First-principles data

cubic perovskite BZO, +3% biaxial strain in (001), no Poisson relaxation by AM05 => theoretical direct band gap 3.120 eV; vs measured: unstrained BaZrO3 (cubic perovskite, Pm-3m): smallest direct gap 4.86 eV (UV-visible transmittance)